When ThTiSi3 (space group P63/mmc, No. 194) is calculated with r²SCAN, the net magnetization is 0.00 μB per atom.
When Y8Sc7GaO24 (space group P-1, No. 2) is calculated with r²SCAN0, the net magnetization is 0.00 μB per atom.
When V on Mo's site in MoSeS (space group P-3m1) is calculated with the study of a defect in HSE06 (with r²SCAN+rVV10's lattice and size correction), the donor level below the CBM (HSE06) is 1.21 eV, the defect acceptor charge transition level (CTL) relative to EV from the HSE06 hybrid functional is 0.29 eV and the HSE06 depth of the defect's deepest level from the nearer band edge is 0.29 eV.
When GaSiTe (space group R-3m, No. 166) is calculated with r²SCAN, the volume is 27.6 Å³ per atom.
We ran r²SCAN on LaNiAg(101) (space group Pnma, No. 62) (spin-paired calculation) and found that its γ_surf is 1.03 J m-2.
We ran r²SCAN on the (110) surface of Ti6Ni7Al16 (space group Fm-3m) (no spin) and found that its γ_surf is 1.93 J m-2.
When the (130) surface of Ti4GeN2 (space group Cmcm) is calculated with r²SCAN (remark: on (130), with the saddle 0.47 eV below the gas), the activation barrier Ea for dissociative adsorption of H2(g) calculated with the r2SCAN functional is 0 eV.
We ran GGA-PBEsol on Sr2Cu6P5 (space group I4/mmm, No. 139) and found that its calculated density is 5.93 g/cm3, its energy relative to the most stable decomposition products is 3 meV/atom and its DOS(EF) is 0.20 per eV per atom.
When TaCo4Be3 (space group P4/mmm, No. 123) is calculated with r²SCAN, the shear modulus of elasticity is 123 GPa and the E-modulus is 311 GPa.
When Ni2FeO2(BO3) ludwigite is calculated with r²SCAN+U, the net magnetization is 0.33 μB per atom.
We ran r²SCAN on Zr4Ta2C5 (space group C2/m) and found that its compression modulus is 221 GPa.
We ran r²SCAN on Ni3PtSi4(210) (space group P21/m, No. 11) (spin-paired calculation) and found that its γ_surf is 1.74 J m-2.
When Fe7Ni3 (space group P4/mmm, No. 123) is calculated with r²SCAN, the average surface energy of the equilibrium crystal shape is 2.48 J m-2, the percentage of total facet area from the dominant form in the equilibrium morphology is 40 %, the particle flatness (Wulff model) is 1, the crystal elongation from the Wulff construction is 1.03, the Wadell sphericity of the Wulff polyhedron is 0.95 and the formation energy ΔEf for a 5 nm crystallite is 0.183 eV/atom.
When Ti3BiTe (space group P21/m, No. 11) is calculated with r²SCAN, with faces that a learned potential relaxed and DFT didn't, the energy of formation of a 5 nm nanocrystal based on surface slabs optimised with an ML potential instead of DFT is -0.275 eV/atom.
When murchisite (Cr5S6) (space group P-31c) is calculated with r²SCAN, the net magnetization is 0.31 μB per atom. Measurements on it find a saturation moment per atom of 0.05 μB (ordered NiAs type, maximum value, in ferrimagnetic state above 158 K).
When Cu16Cd8Sn7MoTe32 (space group I-42m, No. 121) is calculated with r²SCAN+rVV10 (remark: the magnetic order is undecided), the largest atomic magnetic moment is 1.52 μB and the magnetic polarization J is 0.01 T.
When Sr3Al2N4 (space group Pnna, No. 52) is calculated with HSE, the calculated energy band gap is 3.06 eV.
We ran r²SCAN+rVV10 on K2CuCl5(201) (space group Pnma, No. 62) (remark: perhaps lowered by a distortion) and found that its γ_surf is 0.31 J m-2.
When Tl3AgTe2 (space group P21/c, No. 14) is calculated with r²SCAN+rVV10, the volume is 30.6 Å³ per atom. When it is measured, the volume is 30.15 Å³/atom (diffraction).
When Zr6O2N(011) (space group Pnnm, No. 58) is calculated with r²SCAN, the electron work function is 3.01 eV.
We ran r²SCAN+rVV10 on HgCd7Te8(331) (space group F-43m, No. 216) and found that its γ_surf is 0.45 J m-2.
When the (11-29) surface of Ca2Zn7 (space group R-3m) is calculated with r²SCAN, the γ_surf is 0.97 J m-2.
When Lu6In5RhO18 (space group Cm) is calculated with r²SCANh, the calculated energy band gap is 2.04 eV.
When ZrZnGa2 (space group P4/mmm) is calculated with r²SCAN, the shear modulus of elasticity is 73 GPa and the E-modulus is 180 GPa.